First-principles data

| compound | space group | system | method | remark | static dielectric constant | experiment |
|---|---|---|---|---|---|---|
| cubic boron nitride | - | -1.5% (111) biaxial strain | PBE | - | 7 | unstrained BN (F-43m): static permittivity = 7.1 (300 K, infrared reflectivity) |
| Ti₂N₂O | Cmc2₁ | - | PBEsol | - | 12 | - |
| double perovskite AgCs₂AsCl₆ | - | - | PBE | - | 18 | - |
| ordered In₀.₅Sc₀.₅N | P-4m2 | +0.5% (001) biaxial strain | PBEsol | - | 12 | - |
| B3 aluminium phosphide | - | in the unit cell of GaP | PBEsol | - | 10 | unstrained AlP (F-43m): static permittivity = 9.8 (300 K) |
| ZrSiC2 | P63mc | +3% biaxial strain in the (0001) plane | PBEsol | doubtful | 19 | - |
| ordered InP₀.₇₅As₀.₂₅ | Amm2 | - | r²SCAN | doubtful | 13 | - |
| sodium hydride | Fm-3m | - | PBEsol | - | 10 | - |
| ordered HfSn₀.₅Ge₀.₅O₄ | Immm | uniaxial [100] strain of +1.2% | PBEsol | - | 19 | - |
| Al5P4As | I-4 | - | PBEsol | - | 11 | - |
| barium triselenide | P-42₁m | uniaxial [100] strain of +3%, laterally clamped | PBEsol | doubtful | 17 | - |
| willemite-II trisilicon tetranitride | - | under an applied pressure of 6 GPa | PBEsol | - | 9 | Si3N4 (phase not stated) at ambient pressure: static permittivity = 7.5 (300 K) |
| defect chalcopyrite mercury gallium sulfide | I-4 | - | PBEsol | - | 12 | - |
| wurtzite GaN | P63mc | - | LDA | - | 10 | static permittivity = 9 (hexagonal, 298 K) |
| rutile germanium oxide | - | -2% (001) biaxial strain | PBE | - | 14 | unstrained GeO2 (P42/mnm): static permittivity = 14.5 (single crystal, in the basal plane, infrared reflectance) |
| ordered Mg₀.₂₅Cd₀.₂₅Zn₀.₅O | Amm2 | uniaxial [010] strain of +1.5%, laterally clamped | PBE | doubtful | 10 | - |